Calculated properties

When CeMnPuO<sub>6</sub> (P4<sub>2</sub>nm, no. 102) is calculated with r²SCAN+U, the calculated direct band gap is 0.91 eV and the calculated E<sub>gap</sub> with SO coupling is 0.94 eV.

We ran HSE06 on Fr<sub>3</sub>Sb (P6<sub>3</sub>/mmc, no. 194) and found that its calculated direct band gap is 0.30 eV, its calculated E<sub>gap</sub> with SO coupling is 0.07 eV and its calculated smallest same-k valence-to-conduction gap with SOC is 0.15 eV.

When Rb3Sr2US6 (#12) is calculated with HSE06, the calculated direct band gap is 2.89 eV.

We ran r²SCAN+rVV10 on C<sub>12</sub>H<sub>8</sub>MnN<sub>8</sub> (P2<sub>1</sub>, no. 4) and found that its calculated direct band gap is 1.84 eV.

When Ba<sub>2</sub>ZrGeO<sub>6</sub> (Fm-3m, no. 225) is calculated with HSE06, the calculated direct band gap is 5.65 eV and the calculated E<sub>gap</sub> with SO coupling is 5.59 eV.

When Cm<sub>2</sub>O<sub>2</sub>Se (P-3m1, no. 164) is calculated with r2SCAN, the calculated direct band gap is 2.25 eV.

We ran HSE06 on Am2O2(SO4) (C2/c) and found that its calculated direct band gap is 2.52 eV.

We ran r²SCAN+rVV10 on C12H13N3O (P-1) and found that its calculated direct band gap is 3.17 eV.

Experiment gives Y3GaO6 (Cmc21) a band gap of 5.49 eV (powder, UV-visible absorption). We ran GW (G₀W₀@r²SCAN) on Y<sub>3</sub>GaO<sub>6</sub> (Cmc2<sub>1</sub>, no. 36) and found that its calculated direct band gap is 6.19 eV, its renormalisation factor Z at the valence-band maximum is 0.78, its quasiparticle renormalization factor Z at the CBM is 0.84, its calculated E<sub>gap</sub> with SO coupling is 6.03 eV and its calculated smallest same-k valence-to-conduction gap with SOC is 6.19 eV.

When YMoN3 (C2/c) is calculated with HSE06, the calculated direct band gap is 3.20 eV and the calculated E<sub>gap</sub> with SO coupling is 2.98 eV.

When C12H8N2O6U (Cc) is calculated with HSE06, the calculated direct band gap is 4.09 eV, the calculated E<sub>gap</sub> with SO coupling is 3.86 eV and the calculated smallest same-k valence-to-conduction gap with SOC is 3.86 eV.

As measured, Sr2Sb2O7 (Imma) has a band gap of 3.86 eV. When Sr2Sb2O7 (Imma) is calculated with HSE06, the calculated direct band gap is 3.66 eV, the calculated E<sub>gap</sub> with SO coupling is 3.34 eV and the calculated smallest same-k valence-to-conduction gap with SOC is 3.67 eV.

Experimentally, FeCr2O4 (Fddd) has a band gap of 2.5 eV (single crystal, 10 K, optical conductivity onset from reflectivity). We ran GW (G₀W₀@r²SCAN) on tetragonal spinel FeCr<sub>2</sub>O<sub>4</sub> and found that its calculated direct band gap is 1.63 eV, its calculated E<sub>gap</sub> with SO coupling is 1.62 eV, its energy separation between the spin-up and spin-down valence band maxima is 2.17 eV, its magnitude of the conduction-band-edge exchange splitting is 0.00 eV, its renormalisation factor Z at the valence-band maximum is 0.61 and its quasiparticle renormalization factor Z at the CBM is 0.72.

We ran HSE06 on C23H34O3 (P1) and found that its calculated direct band gap is 4.74 eV and its calculated E<sub>gap</sub> with SO coupling is 4.71 eV.

We ran GW (G₀W₀@r²SCAN) on Zr<sub>2</sub>N<sub>2</sub>Se (P6<sub>3</sub>/mmc, no. 194) and found that its calculated direct band gap is 2.40 eV, its renormalisation factor Z at the valence-band maximum is 0.77, its quasiparticle renormalization factor Z at the CBM is 0.80, its calculated E<sub>gap</sub> with SO coupling is 1.17 eV and its calculated smallest same-k valence-to-conduction gap with SOC is 2.39 eV.

We ran HSE06 on RbK2Au3As2 (#166) and found that its calculated direct band gap is 1.44 eV, its calculated E<sub>gap</sub> with SO coupling is 1.17 eV and its calculated smallest same-k valence-to-conduction gap with SOC is 1.17 eV.

We ran HSE06 on K<sub>2</sub>LiAl<sub>3</sub>F<sub>12</sub> (R-3m, no. 166) and found that its calculated direct band gap is 9.18 eV and its calculated E<sub>gap</sub> with SO coupling is 8.96 eV.

When RaHg<sub>2</sub>F<sub>8</sub> (I422, no. 97) is calculated with HSE06, the calculated direct band gap is 2.37 eV and the calculated E<sub>gap</sub> with SO coupling is 2.23 eV.

When Na<sub>4</sub>OAt<sub>2</sub> (I4/mmm, no. 139) is calculated with HSE06, the calculated direct band gap is 2.97 eV, the calculated E<sub>gap</sub> with SO coupling is 2.57 eV and the calculated smallest same-k valence-to-conduction gap with SOC is 2.57 eV.

We ran r2SCAN on Np2ONS (P3m1) and found that its calculated direct band gap is 0.45 eV and its calculated E<sub>gap</sub> with SO coupling is 0.13 eV.

When WMo3Se4S4 (P3m1) is calculated with HSE06, the calculated direct band gap is 0.90 eV, the calculated E<sub>gap</sub> with SO coupling is 0.61 eV and the calculated smallest same-k valence-to-conduction gap with SOC is 0.61 eV.

When Cu<sub>2</sub>Co<sub>3</sub>Mn<sub>3</sub>O<sub>16</sub> (Cm, no. 8) is calculated with HSE06, the calculated direct band gap is 1.45 eV.

When C<sub>15</sub>H<sub>14</sub>N<sub>2</sub>O<sub>3</sub> (C2/c, no. 15) is calculated with HSE06, the calculated direct band gap is 3.75 eV and the calculated E<sub>gap</sub> with SO coupling is 3.75 eV.

We ran r2SCAN on cubic Ca<sub>2</sub>Ge and found that its calculated direct band gap is 0.82 eV.

When Rb2HfS4 (Pbca) is calculated with HSE06, the calculated direct band gap is 3.11 eV, the calculated E<sub>gap</sub> with SO coupling is 3.05 eV and the calculated smallest same-k valence-to-conduction gap with SOC is 3.11 eV.

When K<sub>4</sub>CdO<sub>3</sub> (Cc, no. 9) is calculated with r2SCAN, the calculated direct band gap is 1.51 eV.

We ran HSE06 on MgICl (P2<sub>1</sub>/m, no. 11) and found that its calculated direct band gap is 4.66 eV, its calculated E<sub>gap</sub> with SO coupling is 4.48 eV and its calculated smallest same-k valence-to-conduction gap with SOC is 4.48 eV.

In experiments on Mg2GeO4 (spinel, Fd-3m), the optical gap is 5.1 eV (film, spectroscopic ellipsometry). We ran r2SCAN on Mg2GeO4 (Imma) and found that its calculated direct band gap is 3.97 eV.

We ran GW (G₀W₀@r²SCAN) on AgPS<sub>3</sub> (C2/m, no. 12) and found that its calculated direct band gap is 3.02 eV, its renormalisation factor Z at the valence-band maximum is 0.76, its quasiparticle renormalization factor Z at the CBM is 0.77, its calculated E<sub>gap</sub> with SO coupling is 2.70 eV and its calculated smallest same-k valence-to-conduction gap with SOC is 3.01 eV.

When Ba<sub>3</sub>Be<sub>2</sub>O<sub>5</sub> (P2<sub>1</sub>/c, no. 14) is calculated with r2SCAN, the calculated direct band gap is 4.17 eV.

We ran r2SCAN on Cu<sub>3</sub>Zn<sub>3</sub>(AsO<sub>4</sub>)<sub>4</sub> (P2<sub>1</sub>/c, no. 14) and found that its calculated direct band gap is 1.50 eV.

When K3TbSi2O7 (P63/mcm) is calculated with HSE06 (remark: 4f levels left out), the calculated direct band gap is 5.30 eV.